Computed values

We ran HSE06 on SnCaSr2Se4 [#123] and found that its theoretical direct gap Eg^dir is 0.75 eV.
When Pt2Gd [#62] is calculated with r2SCAN, the E_form is -1.02 eV per atom. Experiment gives Pt2Gd (Fd-3m) a formation enthalpy of -299.9 kJ/mol (powder, direct synthesis calorimetry).
We ran PBE on KF2 [#123] and found that its total magnetic moment per atom is 0.00 Bohr magnetons per atom.
When Sr2SiC4N8 [#82] is calculated with r2SCAN, the D_calc is 2.79 g/cm3, the formation energy ΔEcp relative to the most competing phases is 94 meV per atom and the cohesive energy (E_coh) is 5.77 eV per atom.
We ran HSE06 on KCuHfS3 [Cmcm] and found that its theoretical band gap is 1.65 eV. Measurements on it find a band gap of 1.7 eV (powder, diffuse reflectance).
We ran PBE disordered spins, mean field on orthorhombic CoMnSi (transition: Curie) and found that its mean-field Curie temperature from disordered local moments is 500 K.
When Li17Mn7O25Se [#8] is calculated with r2SCAN+U, the theoretical direct gap Eg^dir is 0.25 eV.
When AuK2H5 [#123] is calculated with PBE, the D_calc is 3.19 g/cm3, the formation energy ΔEcp relative to the most competing phases is 39 meV per atom and the cohesive energy (E_coh) is 2.12 eV per atom.
When AuRbBrCl2 [#83] is calculated with r2SCAN+rVV10, the D_calc is 4.88 g/cm3, the formation energy ΔEcp relative to the most competing phases is 5 meV per atom and the cohesive energy (E_coh) is 2.90 eV per atom.
We ran r2SCAN+rVV10 on MnBa3S5 [#176] and found that its D_calc is 4.61 g/cm3, its formation energy ΔEcp relative to the most competing phases is 43 meV per atom and its cohesive energy (E_coh) is 4.72 eV per atom.
We ran HSEsol on BiNaRb2Cl6 [#225] and found that its atomic volume is 30.8 Å³/atom.
When Fe2NaF6 [#1] is calculated with r2SCAN+U, the largest local moment is 4.01 Bohr magnetons, the volume magnetization μ0M is 0.52 T and the energetic preference for ferromagnetism over the lowest-lying alternative ordering is -22 meV per magnetic atom.
We ran r2SCAN+U on FeNa3O4 [#121] and found that its E_form is -1.45 eV per atom.
We ran r2SCAN on GaNiHf [#189] and found that its elastic shear modulus is 93 GPa and its Young's modulus (Y) is 234 GPa.
When Ca3Al6B8O24 [#146] is calculated with r2SCAN, the D_calc is 2.24 g/cm3, the formation energy ΔEcp relative to the most competing phases is 110 meV per atom and the cohesive energy (E_coh) is 6.48 eV per atom.
We ran HSE06 on MgBiO2Br [#11] and found that its theoretical band gap is 4.36 eV.
When InPt2Gd2 [#127] is calculated with r2SCAN, the elastic shear modulus is 38 GPa and the Young's modulus (Y) is 101 GPa.
We ran HSE06 on TaCu3S4 [#121] and found that its theoretical band gap is 1.55 eV. Experimentally, TaCu3S4 (P-43m) has a band gap of 2.75 eV (powder, optical measurement).
When Be2(BO3)(HF2) [R32] is calculated with HSE06, the theoretical direct gap Eg^dir is 7.99 eV, the D_calc is 1.76 g/cm3 and the formation energy ΔEcp relative to the most competing phases is 72 meV per atom.
We ran r2SCAN with spin-orbit coupling on BiCaCs [#129] and found that its signed inversion gap at the r2SCAN level (positive if normal, negative if inverted) is 1.27 eV.
We ran r2SCAN+rVV10 on ReAg2I6 [#148] and found that its total magnetic moment per atom is 0.00 Bohr magnetons per atom.
We ran r2SCAN+U+rVV10 fit to orders, Monte Carlo on MnRbCl4 [#148] (transition: Curie) and found that its TC (energy-mapping method) is 314 K.
When Zn3RuY2 [#166] is calculated with r2SCAN, the E_form is -0.41 eV per atom.
We ran PBE on ReRb3O2N2 [#31] and found that its E_form is -1.03 eV per atom.
When Au2RaSi2 [#139] is calculated with r2SCAN, the D_calc is 10.07 g/cm3, the cohesive energy (E_coh) is 3.87 eV per atom and the electronic DOS g(EF) is 0.397 per eV per atom.
When Cr2VSi6 [#71] is calculated with PBE, the total magnetic moment per atom is 0.00 Bohr magnetons per atom.
We ran r2SCAN+U on CoRbO2 [#29] and found that its atomic volume is 16.8 Å³/atom.
We ran PBE on CsScSn2S6 [P63/mcm] and found that its D_calc is 3.20 g/cm3, its formation energy ΔEcp relative to the most competing phases is -25 meV per atom and its cohesive energy (E_coh) is 3.93 eV per atom.
We ran r2SCAN+U on MoP2O7 [#4] and found that its theoretical direct gap Eg^dir is 1.73 eV.
When Rh6BaB4 [#191] (no spin) is calculated with r2SCAN, the compression modulus is 188 GPa.
We ran HSE06 on Hg4O2BrF [#9] and found that its theoretical direct gap Eg^dir is 2.80 eV.
When Al2Cs2SiAs4 [#132] is calculated with r2SCAN+rVV10, the elastic shear modulus is 19.2 GPa and the Young's modulus (Y) is 47 GPa.